At the r2SCAN meta-GGA level, Si substituting for As (site 2 of 2) in In6PAs2Sb3 (P3m1) (1 in 6) shows an a-axis lattice constant of 4.440 Å, a lattice constant c of 21.93 Å, a ⟨d⟩ from the doped site to its 4 NNs of 2.596 Å and a volume change per atom of -0.440 %.
At the GGA-PBEsol level, silver indium antimonide (AgIn<sub>5</sub>Sb) (I4mm) shows an a-axis lattice constant of 3.292 Å, a lattice constant c of 31.30 Å, a calculated density of 7.867 g/cc, an average nearest-neighbour interatomic distance of 3.158 Å and a minimum interatomic distance of 2.975 Å.
At the GGA-PBEsol level, ThCr2Si2-type TbIr₂Si₂ shows an a-axis lattice constant of 4.036 Å, a lattice constant c of 9.907 Å, a calculated density of 12.34 g/cc, an average nearest-neighbour interatomic distance of 2.529 Å and a minimum interatomic distance of 2.388 Å. In the lab, TbIr2Si2 (I4/mmm) shows a = 4.04, c = 9.94 Å (diffraction).
According to r2SCAN meta-GGA, Au on the Ag site (Au<sub>Ag</sub>) (10-fold site) in silver telluride (Ag<sub>3</sub>Te<sub>2</sub>) (P2) (on 1 of 18 sublattice sites) has an a-axis lattice constant of 4.354 Å, a lattice constant b of 6.660 Å, a lattice constant c of 4.321 Å, a ⟨d⟩ from the doped site to its 10 NNs of 2.973 Å and a volume change per atom of -0.057 %.
According to r2SCAN meta-GGA, N on the P site (N<sub>P</sub>) (next to 1 Al and 3 Ga) in ordered Ga<sub>0.5</sub>Al<sub>0.5</sub>P (P3m1) (on 1 of 18 sublattice sites) has an a-axis lattice constant of 3.814 Å, a lattice constant c of 6.277 Å, a ⟨d⟩ from the doped site to its 4 NNs of 2.047 Å and a volume change per atom of -3.009 %.
At the HSE06 hybrid DFT level, magnesium manganese gallium nitride (Mg<sub>2</sub>MnGaN<sub>4</sub>) (Pmn2<sub>1</sub>) shows an a-axis lattice constant of 6.358 Å, a lattice constant b of 5.698 Å, a lattice constant c of 5.133 Å, a calculated density of 4.096 g/cc, an average nearest-neighbour interatomic distance of 1.857 Å and a minimum interatomic distance of 1.754 Å.
According to HSE06 hybrid DFT, cadmium bismuth lead oxide (CdBi<sub>2</sub>PbO<sub>6</sub>) (R3) has an a-axis lattice constant of 5.964 Å and a lattice constant c of 15.06 Å.
According to GGA-PBEsol, Te (tellurium) (P2<sub>1</sub>2<sub>1</sub>2<sub>1</sub>) has an a-axis lattice constant of 7.205 Å, a lattice constant b of 8.235 Å, a lattice constant c of 9.289 Å, a calculated density of 6.151 g/cc, an average nearest-neighbour interatomic distance of 2.841 Å and a minimum interatomic distance of 2.806 Å. When Te (hexagonal-rhombohedral, P3121) is measured, the density is 6.24 g/cm³ (293 K).
At the r2SCAN meta-GGA level, W on the Ta site (W<sub>Ta</sub>) (site 1 of 2) in zirconium tantalum carbide (ZrTa<sub>3</sub>C<sub>4</sub>) (C2/m) (16.7% W-doped) shows an a-axis lattice constant of 10.57 Å, a lattice constant b of 3.185 Å, a lattice constant c of 5.524 Å, a ⟨d⟩ from the doped site to its 6 NNs of 2.242 Å and a volume change per atom of -0.919 %.
At the r2SCAN meta-GGA level, Nb on the Ta site (Nb<sub>Ta</sub>) (site 5 of 5) in tantalum tungsten titanium carbide (Ta<sub>5</sub>WTiC<sub>7</sub>) (R3m) (20% Nb-doped) shows an a-axis lattice constant of 3.137 Å, a lattice constant c of 53.68 Å, a ⟨d⟩ from the doped site to its 6 NNs of 2.241 Å and a volume change per atom of 0.195 %.
At the r2SCAN+D3(BJ) level, Br at a substitutional site (Br<sub>P</sub>) in black phosphorus (P) (on 1 of 24 sublattice sites) shows an a-axis lattice constant of 3.309 Å, a lattice constant b of 10.88 Å, a lattice constant c of 4.420 Å, a ⟨d⟩ from the doped site to its 3 NNs of 2.723 Å and a volume change per atom of 2.741 %.
At the r2SCAN meta-GGA level, Se on the P site (Se<sub>P</sub>) (site 4 of 6) in gallium aluminum phosphide (GaAl<sub>2</sub>P<sub>3</sub>) (Pm) (on 1 of 12 sublattice sites) shows an a-axis lattice constant of 6.715 Å, a lattice constant b of 3.891 Å, a lattice constant c of 9.479 Å, a ⟨d⟩ from the doped site to its 4 NNs of 2.536 Å and a volume change per atom of 0.853 %.
According to r2SCAN meta-GGA, a nanosheet of Ga<sub>2</sub>In<sub>6</sub>TeSe<sub>7</sub> has an a-axis lattice constant of 4.008 Å, a lattice constant b of 13.90 Å and a vertical height h between the lowest and highest atoms of 5.396 Å.
According to r2SCAN meta-GGA, S on the Sb site (S<sub>Sb</sub>) in yttrium copper antimonide (Y<sub>3</sub>Cu<sub>3</sub>Sb<sub>4</sub>) (I-43d) (on 1 of 16 sublattice sites) has an a-axis lattice constant of 9.541 Å, a ⟨d⟩ from the doped site to its 3 NNs of 2.504 Å and a volume change per atom of -0.820 %.
According to r2SCAN meta-GGA, BaO<sub>2</sub> (barium peroxide) (Cmce) has an a-axis lattice constant of 13.58 Å, a lattice constant b of 8.139 Å and a lattice constant c of 7.658 Å.
According to r2SCAN meta-GGA, intermetallic Zn<sub>4</sub>Al (R-3m) has an a-axis lattice constant of 2.784 Å, a lattice constant c of 32.86 Å, a calculated density of 6.516 g/cc, an average nearest-neighbour interatomic distance of 2.707 Å and a minimum interatomic distance of 2.697 Å.